Calculated properties

HSE06 run on ZnAl2Se4 (space group I-4) finished: theoretical E_g^dir = 3.30 eV; vs expt.: band gap 3.68 eV (single crystal, 10 K, direct, from A exciton series limit, E||c, excitonic reflection spectra)
DD-RSH-CAM with spin-orbit coupling run on LuScN2 (space group R-3m) finished: theoretical excess of the smallest direct bandgap over the fundamental bandgap at the DD-RSH-CAM level = 0.81 eV
r²SCAN run on In₃PdCa₂ (space group Cm) finished: bulk modulus B_0 = 54 GPa
r²SCAN run on Sr6Cd5 (space group I4/mmm) finished: G-modulus = 14 GPa, elastic modulus = 36 GPa
r²SCAN run on Au₅AgSi (space group P4/mmm) finished: formation enthalpy = -0.04 eV/atom
r²SCAN run on VCd₇Ag₁₆Si₈O₃₂ (space group P1) finished: volumetric mass density = 6.33 g/cm3, ΔE vs. competing phases = 120 meV/atom, cohesive energy = 4.42 eV/atom, electronic density of states at the Fermi level N(E_F) = 0.04 per eV per atom
the study of doping limits (r2SCAN+rVV10, against HSE06's band edges) run on C₄H₆O₂N₄ (space group Cmcm) finished: E_CBM − E_pin for n-type doping = 2.51 eV
HSE06 run on strontium azide (Sr(N₃)₂) (space group Fddd) finished: valence band complexity factor N_v*K* from HSE06 = 6.9, smallest principal hole effective mass (HSE06) = 2.24 m₀, largest principal hole effective mass (HSE06) = 40.34 m₀, smallest HSE06-calculated vertical energy distance from the hole band to the next band near the VB edge = 0.00 eV, assured hole complexity factor calculated with the HSE06 hybrid functional = 1.9, assured DOS mass m_d* for holes from HSE06 = 7.27 m₀
HSE06 run on CaCO3 (space group P-1) finished: atomic volume = 12.3 A^3/atom; vs expt.: volume 11.35 Å³/atom (293 K, diffraction)
r²SCAN run on Y₃ZrP₄O₁₆ (space group P1) finished: atomic volume = 11.2 A^3/atom
r2SCANh run on Mg₃₂SiC₁₅ (space group Im3̄m) finished: formation enthalpy = 0.17 eV/atom
r2SCAN+rVV10 run on W₄Sr₇O₁₉(100) surface (space group C2/m) finished: IP = 6.24 eV